Q: What does PBEsol+DMFT give for Ti₄CrC₂N₃ (space group R3m)?
A: The largest persistent d-electron local moment in the paramagnet is 1.872 μ_B and the largest instantaneous d-shell moment m_inst is 2.429 μ_B.

Q: What does DFT (LDA) give for Sr₂CaNP (space group Imma) (on the lattice of Sr2CaNAs)?
A: The computed band-gap energy is 0.4 eV.

Task: estimate the hybrid DFT (HSE06) result for Na3Ag3Sb2 (space group R-3m).
Answer: a-axis length 5.779 angstrom, length of lattice vector c 21.95 angstrom, density 4.991 g/cm3 and mean nearest-neighbour distance 2.964 angstrom

Q: What does hybrid DFT (HSE06) give for PbCaFeN₂ (space group C2/m)?
A: The max. atomic spin moment ms is 2.668 μ_B.

Q: What does DFT-PBEsol give for Ti₄MoRh₃ (space group P4/mmm)?
A: The near-Fermi-level density of states (DOS, window half-width ≈ 0.2 eV) is 0.856 states/eV per atom.

Task: estimate the hybrid DFT (HSE06) result for WRu₆Ti₅ (space group Cmmm).
Answer: volume per atom 14 Å³ per atom

Task: estimate the DFT (r2SCAN) result for HfZrNbN₃ (space group P3m1).
Answer: volume per atom 11 Å³ per atom

Task: estimate the AM05 result for 1:2 ordered perovskite barium magnesium tantalate.
Answer: conduction-band effective mass 0.69 m_e

Task: estimate the MGGAC result for LaInOSe₂ (space group P4/nmm).
Answer: harmonic mean of the directional hole effective masses 0.695 m_e

Q: What does r2SCAN+D4 give for In₄SiS₃ (space group Fmmm)?
A: The volume per atom is 22 Å³ per atom.

Task: estimate the DFT-PBEsol result for RuGe (space group C2/m) (-1% uniaxial strain along [001]).
Answer: near-Fermi-level density of states (DOS, window half-width ≈ 0.2 eV) 0.694 states/eV per atom

Task: estimate the DFT-PBEsol result for CuGaSiSe4 (space group Ama2).
Answer: energy per atom referenced to the I-4 atomic arrangement 44.33 meV atom⁻¹

Task: estimate the DFT-PBEsol result for CdAl2O4 (space group Imma).
Answer: harmonic mean of the directional hole effective masses 1.117 m_e

Task: estimate the hybrid DFT (HSE06) result for ZnCd4S4Se (space group P1) (-1.5% uniaxial strain along [010]).
Answer: a-axis length 5.879 angstrom, unit-cell edge length b 7.032 angstrom, length of lattice vector c 7.190 angstrom, density 4.832 g/cm3, mean nearest-neighbour distance 2.460 angstrom and shortest S nearest-neighbour distance 2.352 angstrom

Task: estimate the evGW0@r2SCAN result for Sr₂Ge₃O₈ (space group C2/m).
Answer: computed band-gap energy 5.3 eV

Q: What does rev-vdW-DF2 give for CrPTe3 (space group C2/m)?
A: The magnetic moment is 0.5 Bohr magnetons per atom.

Q: What does hybrid DFT (HSE06) give for ordered Ga₀.₆₂₅Al₀.₃₇₅As (space group R3m) (R3m order with 38% unlike pairs) (remark: doubtful: the cell may not be fully relaxed)?
A: The a-axis length is 4.019 angstrom, the length of lattice vector c is 78.71 angstrom, the density is 4.655 g/cm3 and the mean nearest-neighbour distance is 2.460 angstrom.

Q: What does hybrid DFT (HSE06) give for TiN (space group P-6m2) (on the lattice of MoN)?
A: The magnetic moment is 0.5 Bohr magnetons per atom.

Q: What does r2SCAN+rVV10 give for SbCl₃ (antimony trichloride) (space group P-31m)?
A: The stiffness matrix element C33 is 17.01 GPa, the stiffness matrix element C44 is 3.64 GPa and the isotropic Poisson ratio (VRH) is 0.303.

Q: What does hybrid DFT (HSE06) give for Au₈Zn₂Al (space group C2/m)?
A: The near-Fermi-level density of states (DOS, window half-width ≈ 0.4 eV) is 0.236 states/eV per atom.

Q: What does hybrid DFT (HSE06) give for BaZrS3 (space group I4/mcm)?
A: The computed direct gap Eg,dir is 1.798 eV, the Voigt–Reuss–Hill shear modulus is 35.64 GPa, the Hill Young's modulus EH is 92.49 GPa, the stiffness matrix element C11 is 115.9 GPa, the stiffness matrix element C12 is 46.72 GPa and the stiffness matrix element C13 is 52.62 GPa.
In the lab, BaZrS3 (Pnma) shows a Young's modulus of 84.2 GPa (single crystal, nanoindentation). In the lab, BaZrS3 (perovskite, Pnma) shows a band gap of 1.73 eV (direct, UV-Vis and photoluminescence).

Task: estimate the DFT (r2SCAN) result for orthorhombic perovskite lanthanum indate.
Answer: a-axis length 5.957 angstrom, unit-cell edge length b 8.257 angstrom, length of lattice vector c 5.736 angstrom, density 7.103 g/cm3, mean nearest-neighbour distance 2.212 angstrom and shortest La nearest-neighbour distance 2.377 angstrom
When it is measured, a = 5.938, b = 8.214, c = 5.723 Å (295 K, X-ray diffraction, on the paper's own axes).

Q: What does DFT-PBEsol give for V₃IrGaTe₈ (space group R3m)?
A: The computed band-gap energy is 0.0 eV.

Task: estimate the r2SCAN+rVV10 result for PdSe₂F₂ (space group P-1).
Answer: harmonic mean of the directional hole effective masses 0.683 m_e

Q: What does rMS-RPBEl give for YCu₂Sn₂ (space group P4/nmm) (-1% biaxial strain in the (001) plane)?
A: The computed band-gap energy is 0.0 eV.

Q: What does DFT-PBEsol give for MnNi₆In (space group P4/mmm)?
A: The density is 9.321 g/cm3, the mean nearest-neighbour distance is 2.483 angstrom, the a-axis length is 5.120 angstrom, the length of lattice vector c is 3.548 angstrom and the mean In-site bond distance (CN = 12) is 2.584 angstrom.

Q: What does MACE-MPA-0 (machine-learned potential) give for Fe₃Co₃Pd₂ (space group P4mm)?
A: The stiffness matrix element C44 is 101.2 GPa, the isotropic Poisson ratio (VRH) is 0.324, the speed of sound (longitudinal, polycrystalline) is 5.312 km/s, the polycrystalline shear wave velocity is 2.710 km/s and the elastic-constant Debye temperature TD is 387.3 K.

Task: estimate the DFT (r2SCAN) result for Ca₄ZnTe₄S (space group Immm).
Answer: heat of formation -1.6 eV per atom

Q: What does DFT (r2SCAN) give for HfTaGaC (space group P-3m1)?
A: The near-Fermi-level density of states (DOS, window half-width ≈ 0.2 eV) is 0.279 states/eV per atom.

Q: What does DFT-PBEsol give for TiNb₄N₅ (space group C2/m)?
A: The volume per atom is 10 Å³ per atom.

Q: What does DFT-PBEsol give for V₂CoMg (space group F-43m) (remark: doubtful: a reported test of magnetic order or of stability may not show what is said of it)?
A: The magnetic moment is 0.7 Bohr magnetons per atom.

Q: What does DFT (LDA) give for Ba₂CuBr₆ (space group I4/mmm)?
A: The computed band-gap energy is 0.0 eV.